DFT results

| Compound | Space group | System | Theory | Remark | Result | measured |
|---|---|---|---|---|---|---|
| CdI2-type zirconium ditelluride | - | - | PBEsol with the coupling to phonons | - | Sommerfeld coefficient γ 3.80 mJ/(mol K²) | - |
| orthorhombic LaOsSi2Y2 | Pnma | - | Meep, on r²SCAN | - | contrast of the mask's dense lines 94.5 %; mask's difference in best focus between two pitches 8.1 nm | - |
| tetragonal Ge2PrRu2 | I4/mmm | - | r²SCAN+rVV10 | 4f moments left out | magnetic moment 0.0 μB per atom | - |
| monoclinic AsSe2Y3(10-1) surface | C2/m | - | r2SCAN meta-GGA | - | surface energy 0.7 J/m² | - |
| orthorhombic Sc3Se(021) surface | Cmcm | - | r2SCAN meta-GGA | - | surface energy 1.1 J/m² | - |
| hexagonal Bi2CoY6 | P-62m | - | r2SCAN meta-GGA | - | density 6.63 g/cm³; energy above competing phases 17 meV/atom; cohesive energy 4.33 eV/atom; states at Fermi level 0.54 per eV per atom | - |
| orthorhombic BeCsDyTe3 | Cmcm | - | PBEsol, with the gap widened to HSE06's | 4f levels left out | electronic permittivity with the gap widened to HSE06's 5.9; static permittivity with the gap widened to HSE06's 13.3 | - |
| orthorhombic AlHf2NZr | Cmcm | - | the Boltzmann equation for a metal (r²SCAN, scaled by Ziman's formula, with PBEsol's spin-orbit correction) | - | phonon-limited resistivity at 77 K by Ziman's formula in r2SCAN, with any correction for spin-orbit coupling 4.04 μΩ cm | - |
| orthorhombic CoGeNa2O4 | Pmn21 | - | PBEsol+DMFT at 600 K with no U on the anions | - | reflectance at 633 nm by DMFT 9 % | - |
| Mg4VO5 | C2/m | - | r2SCAN meta-GGA | - | shear modulus 129 GPa; Young's modulus 310 GPa | - |
| tetragonal Nb3Si | I-4 | - | r2SCAN meta-GGA | - | calculated band gap 0.0 eV | Nb3Si (Pm-3n): band gap 0 eV (a metal, no gap) |
| orthorhombic Bi2Ca3O | Cmcm | - | HSE06 hybrid DFT | with spin-orbit coupling | energy above competing phases 31 meV/atom | - |
| tetragonal CoGaMn | I4mm | - | r2SCAN meta-GGA | - | ratio of the second-greatest to the greatest of the three principal plasma energies 0.97; share of sunlight that a flat surface absorbs 47 %; transmittance of daylight through a film 10 nm thick 26 %; plasmonic quality −ε1/ε2 at 633 nm 0.00; reflectance at 633 nm 41 %; contrast of the reflectance between polarisations at 633 nm 2 points | - |
| CuBSeS | Cc | - | r2SCAN meta-GGA | - | shear modulus 61 GPa; Young's modulus 154 GPa | - |
| orthorhombic CoMn5(131) surface | Cmmm | - | r2SCAN meta-GGA | - | surface energy 1.8 J/m² | - |
| Zn2OSe | I-42d | - | Boltzmann equation in r²SCAN | - | share of the lattice thermal conductivity that is tunnelling between modes at 300 K by the Boltzmann equation in r2SCAN 1.43 %; ratio of the best direction's lattice thermal conductivity to the worst's at 300 K by the Boltzmann equation in r2SCAN 1.13; lattice thermal conductivity in its worst direction at 300 K by the Boltzmann equation in r2SCAN 10.84 W/(m K); mean width of the phonons, as a share of their frequency, at 300 K by the Boltzmann equation in r2SCAN 1.03 %; mean lattice thermal conductivity at 300 K by the Boltzmann equation in r2SCAN 11.32 W/(m K) | - |
| Re2SeS3 | P-1 | - | derived from AMSET without the carriers' screening of phonons (r²SCAN's bands fitted to HSE06's, with spin-orbit coupling), and from the phonons' Boltzmann equation (r²SCAN+rVV10) | - | peak figure of merit with electrons at 600 K for the lattice scaled from 300 K 0.084 | - |
| La2Pd4GaGe3 | P-4m2 | - | r2SCAN meta-GGA | - | density 8.46 g/cm³; energy above competing phases -6 meV/atom; cohesive energy 4.77 eV/atom; states at Fermi level 0.57 per eV per atom | - |
| tetragonal ordered MgSe0.5S0.5 | P-4m2 | - | HSE06 hybrid DFT | without LO-TO splitting | highest zone-center phonon 330 cm⁻¹ | - |
| monoclinic GaSe2Y3 | C2/m | temperature: 300, grain: 20 | r2SCAN meta-GGA | - | share of the heat-carrying phonons' scattering that is by four-phonon collisions at 300 K by the Boltzmann equation in r2SCAN 12.6 %; free path beyond which half of the heat is carried at 300 K by the Boltzmann equation in r2SCAN 34.0 nm | - |
| HgPd2Te3 | P-3m1 | (0001) surface | GGA-PBEsol | - | surface energy 0.3 J/m² | - |
| Ni7PdSn8 | P-1 | - | r²SCAN, harmonic | - | top of the phonon spectrum by r2SCAN 266 cm⁻¹; lowest phonon among the waves that double the cell (negative if imaginary) by r2SCAN 39 cm⁻¹; ratio of the lowest phonon gap's upper edge to its lower by r2SCAN (1 if there is no gap) 1.00 | - |
| LaRuGe2 | P21/m | (001) surface | r2SCAN meta-GGA | - | work function 4.2 eV | - |
| hexagonal CuPt3Y2 | P63/mmc | - | Eliashberg theory (on r²SCAN's linear response, with PBEsol's spin-orbit correction) | - | Sommerfeld coefficient γ in r2SCAN, with any correction for spin-orbit coupling 8.34 mJ/(mol K²); superconducting temperature by anisotropic Eliashberg theory in r2SCAN, with any correction for spin-orbit coupling 0.0 K; electron-phonon coupling λ in r2SCAN, with any correction for spin-orbit coupling 0.33; superconducting temperature by isotropic Eliashberg theory in r2SCAN, with any correction for spin-orbit coupling 0.0 K; product of λ and the phonons' mean square energy 59.7 meV²; logarithmic mean energy of the phonons that couple in r2SCAN, with any correction for spin-orbit coupling 11.2 meV | - |